NiPdSi₂O₈ [No. 44] was studied in PET-MAD-S 1.6 (machine-learned potential) (remark: without LO-TO splitting), where its highest Γ-point phonon frequency equals 893 cm⁻¹. Within DFT (r2SCAN), SrAuSeF [No. 129] is found to have an effective mass of electrons of 0.26 m0. Sn₃Pb₃C₄Ge₂ [No. 25] was studied in DFT (r2SCAN), where its calculated band-gap energy equals 0.00 eV. Within HSE06+D3, fluorite-type SrCl₂ is found to have a calculated Eg^dir of 6.831 eV and a structural energy difference relative to the P63/mmc form of -180.8 meV/atom. As measured, it has a band gap of 7.5 eV (Cl K and L2). cadmium dolomite (Cd₀.₅Mg₀.₅CO₃) was studied in HISS (remark: doubtful), where its orientationally averaged effective hole mass (harmonic average) equals 2.598 m0. Within DFT (r2SCAN), C₂H₄N₂Te₂ [No. 14] (remark: doubtful) is found to have an orientationally averaged effective hole mass (harmonic average) of 1.047 m0. Within PET-OMat-S (machine-learned potential), La3YAu4Si4 [C2/m] is found to have a lowest ω_opt(Γ) (< 0 if imaginary) of 12.56 cm⁻¹. Within DFT (r2SCAN), Ni₂AgAl₅ [No. 3] is found to have a unit-cell edge length a of 4.642 Å, a b-axis lattice constant of 5.289 Å, a cell length c of 4.732 Å, a density of 5.363 g/cm^3, a mean nearest-neighbour distance of 2.578 Å and a conventional-cell β of 106.3 deg. CoRh₆Ni [No. 139] was studied in hybrid DFT (HSE06) (remark: doubtful), where its magnetic moment equals 0.37 Bohr magnetons per atom. C₁₀H₁₂N₂ [No. 9] (under an applied pressure of 1 GPa) was studied in PET-OMat-S+D3(BJ) (machine-learned potential) (remark: doubtful: it relaxed to a cell whose proportions differ from the given one's by over 8%; without LO-TO splitting), where its highest Γ-point phonon frequency equals 3123 cm⁻¹. Within GAM, HfNi₆Ge₆ [No. 191] (+0.75% equibiaxial strain in (0001)) is found to have a mean density of states in a window of roughly ±0.4 eV centred on EF of 0.583 states/eV per atom, a ΔE vs. the undeformed cell of 1.419 meV/atom and a direction-averaged in-plane stress σip (positive for tension) of 2.569 GPa. NaTi₂O₄ [No. 227] was studied in PBEsol+DMFT, where its calculated band-gap energy equals 0.00 eV. CaCdOS [No. 186] was studied in SCAN, where its effective mass of electrons equals 0.28 m0. Within DFT (PBEsol), Zr₂TiCN₂ [No. 156] is found to have a mean density of states in a window of roughly ±0.2 eV centred on EF of 0.322 states/eV per atom. Within rVV10, C₂₀H₂₀AsF₆O₄S₁₂ [No. 2] (under an applied pressure of 1 GPa) is found to have a mean density of states in a window of roughly ±0.4 eV centred on EF of 0.069 states/eV per atom. Within PBEsol+SOC, La2NiZnO6 [C2/m] is found to have an effective mass of electrons of 1.19 m0.